DFT results

BLYP gives Ba₂Cu₃O₄Cl₂ (I4/mmm) a spin contribution to the Cu magnetic moment of 0.41 μ_B. In the lab, it shows an ordered moment of 0.61 μB (for Cu, the larger of two copper sites' nearly equal moments, at 5 K, by neutron diffraction, on a powder).
DFT-HSE06 predicts that CuAs₂O₄ (P4₂/mbc) has a spin contribution to the Cu magnetic moment of 0.76 μ_B.